Calculated properties

When Ba2Lu2O5 (Ima2) (-0.75% biaxial strain in the (100) plane) is calculated with hybrid DFT (HSE06), the calculated E_gap is 3.7 eV. When MnPtCo3Ni3 (Amm2) is calculated with PET-OMat-S (machine-learned potential), the modulus of rigidity (Hill average) is 81.79 GPa, the Hill Young's modulus E_H is 211.4 GPa, the isotropic Poisson ratio (VRH) is 0.292, the longitudinal wave velocity of the polycrystalline aggregate is 5.120 km s⁻¹, the polycrystalline transverse sound velocity is 2.774 km s⁻¹ and the Debye characteristic temperature from elastic data is 405.1 K. Experiment gives PbSO3 (P21/m) a volume of 14.77 Å³/atom (diffraction). When PbSO3 (P21/m) is calculated with DFT (PBEsol), the cell volume per atom is 14 Å³ per atom. When Al2 In1 P2 Sb1 (Cm) is calculated with DFT (r2SCAN), the modulus of rigidity (Hill average) is 38.82 GPa, the Hill Young's modulus E_H is 98.30 GPa, the isotropic Poisson ratio (VRH) is 0.266, the Vickers hardness (empirical model) is 5.862 GPa and the longitudinal wave velocity of the polycrystalline aggregate is 5.568 km s⁻¹. When intermetallic Ti2Nb3Ni5 (P4/mmm) is calculated with DFT (PBEsol), the calculated E_gap is 0.0 eV. We ran vdW-DF on As1 Cl3 (R-3) (at 6 GPa) (remark: without LO-TO splitting) and found that its highest optical phonon frequency at Γ is 333 cm^-1. When CdAl2Te4 (P-42m) is calculated with DFT (PBEsol), the single-crystal elastic constant C13 is 22.78 GPa, the single-crystal elastic constant C33 is 43.39 GPa, the single-crystal elastic constant C44 is 19.82 GPa, the isotropic Poisson ratio (VRH) is 0.288, the longitudinal wave velocity of the polycrystalline aggregate is 3.308 km s⁻¹ and the polycrystalline transverse sound velocity is 1.805 km s⁻¹. When intermetallic FeCo2Pt5 (Cmmm) is calculated with DFT (PBEsol), the magnetization M is 1.0 μ_B/atom. When Rb3CoH6 (Fm-3m) (+1.2% biaxial strain in the (111) plane) is calculated with DFT (r2SCAN), the electron band mass is 0.73 m_e. When beta-MoGe2 (I4/mmm) is calculated with DFT (PBEsol), the DOS within ~0.2 eV of E_F is 0.233 states/eV per atom and the ⟨v_F⟩ is 3.995 10⁵ m/s. We ran DFT (PBEsol) on gallium bismuth antimonide (Ga4Bi3Sb) (I4mm) (on the lattice of In4Bi3Sb) and found that its average distance from each atom to its closest neighbor is 2.933 Å and its mean Ga-site bond distance (CN = 12) is 3.469 Å. When intermetallic Ce2MnIr2 (C2/m) is calculated with DFT (PBEsol), the magnetization M is 0.0 μ_B/atom. When intermetallic Pt5FeZn4 (P4/mmm) is calculated with DFT (r2SCAN), the ΔE_f is -0.6 eV atom⁻¹. When Br1 F6 Li1 (R-3m) is calculated with RS-DDH, the calculated lowest direct bandgap is 6.866 eV. When Ag4 Au1 Cu1 Nb2 Te8 (I-4m2) is calculated with hybrid DFT (HSE06), the calculated lowest direct bandgap is 1.789 eV. We ran rigid-ion Morse (force field) on Ba3MnO4 (R-3c) (remark: doubtful: it relaxed to a cell whose proportions differ from the given one's by over 8%; without LO-TO splitting) and found that its highest optical phonon frequency at Γ is 547 cm^-1.